Computed values

According to PBEsol+D3, beta-Li3Sb (+1.6% strain applied along the [110] axis) has a hole effective mass (harmonic mean over directions) of 0.268 m0, a strain energy of 0.935 meV atom⁻¹ and a uniaxial stress σ (positive in tension) of 1.157 GPa. According to PET-OMat-S (machine-learned potential), AuIr (space group P-6m2, hexagonal) has an E_f of 0.41 eV atom⁻¹. At the LDA level, half-Heusler AlLiSi shows a volume per atom of 16.6 Å^3/atom. Experimentally, it has a volume of 17.38 Å³/atom (diffraction). At the PBEsol level, delafossite CuGaO2 (space group R-3m) (+3.6% uniaxial strain along [0001], other dimensions held) shows a calculated direct band gap of 1.315 eV. As measured, unstrained CuGaO2 (Pna21) has a band gap of 1.47 eV (powder, diffuse reflectance absorption edge). At the TPSS level, Ba2MgSe6W (space group Fm-3m, cubic) (remark: doubtful: it includes the strain energy of another functional's geometry) shows an E_f of -1.11 eV atom⁻¹. At the PBEsol level, wurtzite ZnS (space group P63mc) (+0.5% uniaxial strain along [0001]) shows a lowest q = 0 optical phonon frequency ν_opt (minus sign if imaginary) of 68.94 cm-1. According to CHGNet 0.3.0 (machine-learned potential), GeSi2Sn (space group P-4m2, tetragonal) (+2% isotropic strain within the (001) plane) has a volume per atom of 25.1 Å^3/atom. According to r²SCAN, Ta3HfC4 (space group Pm-3m) (remark: without LO-TO splitting) has a highest phonon wavenumber at q = 0 (without LO–TO splitting) of 659 cm-1. According to GW (G₀W₀@PBE), zinc blende InP (pressure: 2 GPa) has a calculated direct band gap of 1.379 eV. In the lab, InP (F-43m) at ambient pressure shows a band gap of 1.29 eV (298 K). At the r²SCAN level, CHf2P (space group R3m, rhombohedral) shows an E_f of -0.63 eV atom⁻¹. According to PBE, AlBNP (space group P3m1) (+1.6% biaxial strain in the (0001) plane) has a volume per atom of 12.0 Å^3/atom. According to MACE-MPA-0 (machine-learned potential), CNbSV (space group R3m, rhombohedral) has a volume per atom of 12.8 Å^3/atom.